Calculated properties

formula  space group  system  theory  remark  result  observed
Si3GeO8  R-3  -  AM05  -  computed widest gap near the Fermi level 2.723 eV; computed gap between filled and empty levels 2.723 eV  -
rocksalt ZrC  Fm-3m, #225  neutral zirconium vacancy (V_{Zr}), periodic cell with 32 atoms  PBEsol  -  density of states within about 0.4 eV of the Fermi level 0.265 states/eV per atom  -
NbW4  R-3m  -  PW91  -  density of states within about 0.2 eV of the Fermi level 0.413 states/eV per atom  -
CdZnSSe  P3m1  As substituting for S (next to 3 Cd and 1 Zn), 1 in 8  PBE  doubtful: the moment doesn't fit the electron count, so bands are partly filled on this k-mesh  net spin moment of the cell 0.777 μB; largest spin moment on one atom 0.216 μB  -
LiAgBi2O6  R3, #146  -  PBEsol  -  density of states within about 0.4 eV of the Fermi level 0.401 states/eV per atom  -
cubic SrF2  Fm-3m  (311) surface, 10.4 Å film  PBEsol  -  electron affinity 1.46 eV  -
zinc-blende GaN  F-43m  (110) surface, 9.6 Å film  PBE  -  computed band gap 1.60 eV  bulk GaN (zincblende, F-43m): band gap 3.3 eV (extrapolated to 0 K)
Pr  P63/mmc, #194  -  PBEsol+U  -  computed band gap 0.00 eV  Pr (phase not stated): band gap 0 eV (metallic, no gap)
CoCuAl4  P4/mmm, #123  neutral aluminum on the copper site (Al_{Cu}), periodic cell with 24 atoms  PBEsol  -  mean outward shift of the defect site's first shell of neighbours 0.029 Å; largest shift of a host atom 0.097 Å  -
Tl2SnCl6  Fm-3m  (111) surface, 11.9 Å film  RPBE  -  ionization energy 7.29 eV  -
ordered Al0.5Ga1.5O3  Cm, #8  -  PBEsol  -  energy of formation -2.26 eV/atom  -
CoSbS  P213, #198  chlorine substituting for sulfur (Cl_{S}), substituted fraction x = 1/8  PBEsol  -  substitution energy 1.02 eV  -
ordered InAs0.5P0.25Sb0.25  I-4, #82  -  PBEsol  -  energy of formation -0.15 eV/atom  -
anti-CdCl2-type Cs2O (11-20) surface  -  film 14.4 angstroms in thickness  HSE06@PBE  -  computed band gap 2.07 eV  bulk Cs2O (R-3m): band gap 2.0 eV
Mg6SeS2Te3  P-62m, #189  -  PBE  -  computed band gap 1.07 eV  -
Sb2OS2  -  sheet  HSE06+D3(BJ)  -  ionization energy 5.92 eV  -
Tl2Ti2AsPSe10  Cm, #8  -  HSE06  -  computed smallest direct gap 1.415 eV  -
guanajuatite (Bi2Se3)  -  two-dimensional structure, thickness 1 layer  HSE06@PBE  -  electron affinity 4.24 eV  -
TaNO  C2/m  -  PBEsol  -  lattice constant a 13.04 Å; lattice constant b 3.865 Å; lattice constant c 6.694 Å; density 8.716 g/cm³; mean distance to the nearest neighbour 1.947 Å; β of the conventional cell 107.6 °  a = 12.931, b = 3.874, c = 6.698 Å (powder X-ray diffraction, on the paper's own axes)
PaSb2  P4/nmm  (100) surface, 8.6 Å film  PBEsol  -  surface energy 1.13 J/m2  -
Cs3NbO8  I-42m, #121  neutral cesium vacancy (V_{Cs}) (8-fold site), 48-atom supercell, elemental reference states  MACE-MPA-0 (machine-learned potential)  -  defect formation energy 2.78 eV  -
LaBi3 (111) surface  Pm-3m, #221  film 11.6 angstroms in thickness  vdW-DF2  -  surface energy 0.42 J/m2  -
ordered NiGe0.5Si0.5 (001) surface  P21, #4  film 13.7 angstroms in thickness  PBE  doubtful: it includes the strain energy of another functional's geometry  surface energy 0.53 J/m2  -
ordered Si2.5Ge1.5C (100) surface  I-4m2, #119  film 5.4 angstroms in thickness  LDA  doubtful: it includes the strain energy of another functional's geometry  surface energy 1.25 J/m2  -